Simulation summary

HgInGa4Se8 (P-42m)
functional: BEEF-vdW
mean atomic volume: 28.2 A^3/atom

Ba2FeO5 (I4mm), spins parallel
functional: r²SCAN
mean atomic volume: 16.3 A^3/atom

Hf3ZrO2Te2 (P3m1)
functional: MS-B86bl
mean atomic volume: 17.4 A^3/atom

Ag3C (P6322)
functional: r²SCAN
mean atomic volume: 15.6 A^3/atom

Ti6O (P-31m)
functional: r²SCAN
mean atomic volume: 15.2 A^3/atom
expt.: volume = 15.43 Å³/atom (diffraction)

CBr4 (I-42m), pressure: 1 GPa
functional: r2SCAN+D3(BJ)
mean atomic volume: 27.2 A^3/atom
expt.: CBr4 (C2/c) at ambient pressure: volume = 31.88 Å³/atom (diffraction)

BiSe2 (R-3m)
functional: HSE06+D3(BJ)
mean atomic volume: 25.6 A^3/atom

Co3Pt5 (Cmmm), NSP calculation
functional: r²SCAN
mean atomic volume: 13.5 A^3/atom

NaMoTl2F6 (Fm-3m)
functional: r²SCAN
mean atomic volume: 15.8 A^3/atom
expt.: volume = 16.17 Å³/atom (diffraction)

Li2AgIn (F-43m)
functional: vdW-DF-cx
mean atomic volume: 17.7 A^3/atom
expt.: volume = 17.74 Å³/atom (diffraction)

MoAl3 (P63/mmc)
functional: EAM (force field)
mean atomic volume: 17.2 A^3/atom
expt.: MoAl3 (Cm): volume = 15.11 Å³/atom (diffraction)

Pt5Ni7 (P2)
functional: MEAM (force field)
mean atomic volume: 12.7 A^3/atom

wurtzite SiGe (P63mc)
functional: MACE-MPA-0 (machine-learned potential)
mean atomic volume: 21.9 A^3/atom

Mn2CoAl (F-43m), -0.75% biaxial strain in the (110) plane
functional: MACE-MPA-0 (machine-learned potential)
mean atomic volume: 11.6 A^3/atom

Sr2HfNiO6 (P4/mmm), P4/mmm order with 67% unlike pairs
functional: PBEsol
mean atomic volume: 12.1 A^3/atom

Nb2Co2GeSi (Pmc21), pressure: 12 GPa
functional: r²SCAN
mean atomic volume: 12.9 A^3/atom

TaFeCo4 (F-43m)
functional: PBEsol
mean atomic volume: 11.6 A^3/atom

In2MnZr2S6 (C2/m)
functional: MACE-MPA-0 (machine-learned potential)
mean atomic volume: 24.3 A^3/atom

PbGeAs2 (I-42d), pressure: 2 GPa
functional: r²SCAN
mean atomic volume: 25.2 A^3/atom

BaMg5Hg2 (Immm)
functional: MACE-MPA-0 (machine-learned potential)
mean atomic volume: 26.9 A^3/atom

BaNiO3-type BaTiSe3, ε_[0001] = +1%, uniaxial
functional: PBEsol
mean atomic volume: 24.8 A^3/atom

La2CoIr3B4C2 (C222)
functional: r²SCAN
mean atomic volume: 12.8 A^3/atom

Rh7Ag (Fm-3m)
functional: LDA+SOC
mean atomic volume: 13.5 A^3/atom

Sb4TeSe3I4 (P3m1)
functional: PET-OMAD-S+D3(BJ) (machine-learned potential)
mean atomic volume: 30.4 A^3/atom